Calculated properties

DFT-r2SCAN run on LaB6 (Pm-3m, No. 221) finished: Poisson's ratio (Hill) = 0.194, longitudinal wave speed cL in a polycrystal = 8.789 km/s, speed of sound (shear waves, polycrystal) = 5.417 km/s, Debye temperature from elastic wave velocities = 819.6 K; vs measured: Poisson's ratio 0.2, Debye temperature 468 K (from resistivity below 300 K, all phonon modes considered)
DFT-r2SCAN run on BaSrScRuO6 (F-43m, No. 216) (remark: not the ground state) finished: Poisson's ratio (Hill) = 0.252, longitudinal wave speed cL in a polycrystal = 7.065 km/s, speed of sound (shear waves, polycrystal) = 4.067 km/s, Debye temperature from elastic wave velocities = 570.0 K
DFT-r2SCAN run on rock-salt YN (Fm-3m, No. 225) finished: Poisson's ratio (Hill) = 0.198, longitudinal wave speed cL in a polycrystal = 7.658 km/s, speed of sound (shear waves, polycrystal) = 4.700 km/s, Debye temperature from elastic wave velocities = 630.9 K
r²SCAN+D3(BJ) run on NS2 (Im-3, No. 204) finished: Poisson's ratio (Hill) = 0.287
DFT-PBEsol run on Fe2Co3PtNi2 (Cmmm, No. 65) finished: Poisson's ratio (Hill) = 0.297, longitudinal wave speed cL in a polycrystal = 5.865 km/s, speed of sound (shear waves, polycrystal) = 3.152 km/s, Debye temperature from elastic wave velocities = 467.2 K
DFT-PBEsol run on HgIn2O4 (Fd-3m, No. 227) finished: Poisson's ratio (Hill) = 0.371, longitudinal wave speed cL in a polycrystal = 4.775 km/s, speed of sound (shear waves, polycrystal) = 2.165 km/s, Debye temperature from elastic wave velocities = 300.2 K
DFT-r2SCAN run on MgO (Fm-3m) finished: Poisson's ratio (Hill) = 0.184, longitudinal wave speed cL in a polycrystal = 9.943 km/s, speed of sound (shear waves, polycrystal) = 6.185 km/s, Debye temperature from elastic wave velocities = 967.6 K; vs measured: Poisson's ratio 0.18 (295 K, Voigt-Reuss-Hill average of measured elastic constants), longitudinal speed of sound 9.57 km/s, transverse speed of sound 6.041 km/s (periclase, 298 K, isotropic average from single crystal, ultrasonic interferometry), Debye temperature 950 K (cubic, single crystal)
DFT-PBEsol run on ordered Hf0.5Zr0.5Co2 (F-43m, No. 216) finished: Poisson's ratio (Hill) = 0.291, longitudinal wave speed cL in a polycrystal = 5.723 km/s, speed of sound (shear waves, polycrystal) = 3.106 km/s, Debye temperature from elastic wave velocities = 438.5 K
DFT-PBEsol run on Hf3NbN (Pm-3m, No. 221) finished: Poisson's ratio (Hill) = 0.269, longitudinal wave speed cL in a polycrystal = 4.939 km/s, speed of sound (shear waves, polycrystal) = 2.775 km/s, Debye temperature from elastic wave velocities = 357.0 K
DFT-PBEsol run on BaSrScFeO6 (F-43m, No. 216), at the lattice parameters of BaSrScTiO6 finished: Poisson's ratio (Hill) = 0.256, longitudinal wave speed cL in a polycrystal = 6.183 km/s, speed of sound (shear waves, polycrystal) = 3.542 km/s, Debye temperature from elastic wave velocities = 498.0 K
DFT (LDA) run on NbMnIn (P6_3/mmc, No. 194) finished: Poisson's ratio (Hill) = 0.350, longitudinal wave speed cL in a polycrystal = 4.952 km/s, speed of sound (shear waves, polycrystal) = 2.377 km/s, Debye temperature from elastic wave velocities = 316.3 K
rVV10 run on C16H8Br2P2O2 (P21/c) finished: Poisson's ratio (Hill) = 0.294